When anti-CdCl2-type caesium oxide is calculated with r2SCAN meta-GGA, the volume is 34.4 Å³ per atom. Experiment gives Cs2O (R-3m) a volume of 33.10 Å³/atom (diffraction). When Ti3Fe5 (space group Im-3m, cubic) (biaxially strained by -3% in the (001) plane) is calculated with SevenNet-0 (machine-learned potential), the volume is 12.3 Å³ per atom.